First-principles data

We ran PBEsol on rocksalt ZrC and found that its formation energy is -0.93 eV/atom. Measurements on it find a formation enthalpy of -47.7 kcal/mol, or -1.03 eV/atom (298 K).

We ran r2SCAN on Al<sub>2</sub>Cu [I4/mmm, No. 139] (under biaxial strain of -1.2% in the (001) plane) and found that its lattice strain perpendicular to the (001) planes is 0.883 %.

We ran PBEsol on NiAgLiTe<sub>2</sub> [C2/m, No. 12] and found that its N(E) within ~0.2 eV of E<sub>F</sub> is 0.571 states/eV per atom.

When Lu [P6<sub>3</sub>/mmc, No. 194] is calculated with r2SCAN+SOC, the volume per atom is 29.1 Å³/atom. When it is measured, the volume is 29.50 Å³/atom (diffraction).

We ran PBE on MnTaP [P4/nmm, No. 129] and found that its formation energy is -0.72 eV/atom.

When CSi<sub>5</sub> [P-3m1, No. 164] is calculated with PET-OMAD-S (machine-learned potential), the lowest zone-center optical phonon frequency (negative if imaginary) is 69.04 cm⁻¹.

We ran LAK on ScMg<sub>2</sub>AsO<sub>2</sub> [I4/mmm, No. 139] (at a pressure of 4 GPa) and found that its N(E) within ~0.2 eV of E<sub>F</sub> is 0.014 states/eV per atom.

When NbPBr [P-6m2, No. 187] (under biaxial strain of +0.75% in the (0001) plane) is calculated with PBE+D3(BJ) (remark: doubtful), the N(E) within ~0.2 eV of E<sub>F</sub> is 0.415 states/eV per atom.

When alpha-PbO (under biaxial strain of -1.5% in the (001) plane) is calculated with HSE06, the calculated minimum direct band gap is 3.144 eV. Experimentally, unstrained PbO (P4/nmm) has a smallest direct gap of 2.84 eV (300 K, optical absorption).

We ran r2SCAN on double perovskite LiSr2ReO6 [Fm-3m] (+3% uniaxial strain along [111], other dimensions held) (remark: doubtful) and found that its hole eff. mass (directional harmonic avg.) is 1.673 m_0.

When NaLaZr2O6 [I-42m] (+3% biaxial strain in the (001) plane) is calculated with PBE, the volume per atom is 14.4 Å³/atom.

When AuPt [P-6m2, No. 187] is calculated with EAM (force field), the G<sub>Hill</sub> is 36.75 GPa, the Hill-averaged Young's modulus is 104.2 GPa, the energy relative to the CuPt-type phase is 3.41 meV per atom, the Poisson's ratio ν<sub>H</sub> in the Hill approximation is 0.417, the longitudinal sound velocity v<sub>l</sub> (polycrystalline) is 3.578 km s⁻¹ and the transverse acoustic velocity v<sub>T</sub> in polycrystalline form is 1.348 km s⁻¹.

When Ti<sub>3</sub>HfO<sub>8</sub> [C2/m, No. 12] ([100]–[010] shear strain: +0.75%) is calculated with PBEsol (remark: doubtful), the electron effective mass is 0.91 m_0.

We ran r2SCAN on MoW<sub>4</sub>CAs<sub>4</sub> [P3m1, No. 156] (under biaxial strain of -2.25% in the (11-20) plane) and found that its volume per atom is 14.6 Å³/atom.

We ran PBEsol on SnHfO<sub>4</sub> [Cmmm, No. 65] (remark: without LO-TO splitting) and found that its top zone-centre optical mode is 762 cm⁻¹.

When Au<sub>2</sub>S [Pn-3m, No. 224] is calculated with PBEsol (remark: doubtful), the lattice parameter a is 5.274 Å, the mean NN distance is 2.284 Å, the shortest Au–X distance (X in the first shell) is 2.284 Å and the maximum distance from Au to its first-shell neighbors is 2.284 Å. As measured, it has a = 5.021 Å (diffraction).

We ran PBE on Al1 As4 Ga1 In2 [Cm, #8] and found that its volume per atom is 26.7 Å³/atom.

We ran PBEsol on InCu<sub>2</sub>ScO<sub>4</sub> [P-3m1, No. 164] and found that its hole eff. mass (directional harmonic avg.) is 2.851 m_0.

We ran PBEsol on TaAlCa<sub>2</sub>O<sub>6</sub> [P4/mmm, No. 123] and found that its volume per atom is 11.5 Å³/atom.

We ran PBEsol on GaBAs<sub>2</sub> [P-4m2, No. 115] (with the lattice vectors of GaBP<sub>2</sub>) and found that its bulk modulus K is 171 GPa.

We ran PBE+D3(BJ) on Ca<sub>5</sub>Ge<sub>3</sub>H [I4/mcm, No. 140] ([100]–[001] shear strain: +6.75%) and found that its strain-induced change in total energy is 11.32 meV per atom and its shear stress is 2.365 GPa.

When Pb2SnNb3O9 [P-3m1] (+0.8% biaxial strain in the (0001) plane) is calculated with r2SCAN, the calculated band gap is 0.00 eV.

We ran PBE on vacancy-ordered double perovskite PbCs<sub>2</sub>Cl<sub>6</sub> and found that its volume per atom is 35.3 Å³/atom. In experiments on it, the volume is 31.39 Å³/atom (diffraction).

We ran LDA on CdAl<sub>2</sub>S<sub>4</sub> [Fd-3m, No. 227] (at a pressure of 1.5 GPa) and found that its lattice parameter a is 10.13 Å, its mass density is 3.768 g/cm3, its mean NN distance is 2.405 Å and its mean distance between the aluminum site and the 6 closest atoms is 2.400 Å. Experiment gives CdAl2S4 (Fd-3m) at ambient pressure a = 10.24 Å (powder, experimental value quoted from ICSD 43025). Experiment gives CdAl2S4 (spinel, Fd-3m) a density of 3.65 g/cm³ (high-pressure phase, made at 4.5 GPa and 400 C, X-ray density).

We ran LDA on zincblende CdO and found that its bulk modulus K is 118 GPa. When CdO (Fm-3m) is measured, the bulk modulus is 140 GPa.

When Tl<sub>3</sub>AsSe<sub>3</sub> [R3m, No. 160] (at a pressure of 2 GPa) is calculated with r2SCAN, the volume per atom is 27.8 Å³/atom. In the lab, Tl3AsSe3 (R3m) at ambient pressure shows a volume of 28.50 Å³/atom (diffraction).

When Ba1 Ca1 O6 Zr2 [Cmmm, #65] is calculated with MS2 (remark: doubtful: it includes the strain energy of another functional's geometry), the formation energy is -3.41 eV/atom.

When GaInSeTe [Cm, No. 8] is calculated with PBE+D3(BJ), the formation energy is -0.38 eV/atom.

We ran PBEsol on TiBiRu2O6 [R3] (+3% biaxial strain in the (11-20) plane) and found that its N(E) within ~0.2 eV of E<sub>F</sub> is 0.502 states/eV per atom, its spin polarisation of the electronic states near the Fermi level is -45.83 %, its largest single-site spin moment (m<sub>max</sub>) is 0.423 μB, its strain-induced change in total energy is 8.591 meV per atom and its average in-plane stress (σ<sub>xx</sub> + σ<sub>yy</sub>)/2 (tensile > 0) is 5.061 GPa.

We ran PBE on In₃AlGaN₂Sb₃ [Cm, monoclinic] and found that its N(E) within ~0.2 eV of E<sub>F</sub> is 0.183 states/eV per atom.

We ran PBEsol on AlAuAg<sub>2</sub> [P3m1, No. 156] (at a pressure of 2.5 GPa) and found that its volume per atom is 16.1 Å³/atom.

When Ag2Bi [P6/mmm] is calculated with PBEsol, the lowest zone-center optical phonon frequency (negative if imaginary) is 25.79 cm⁻¹.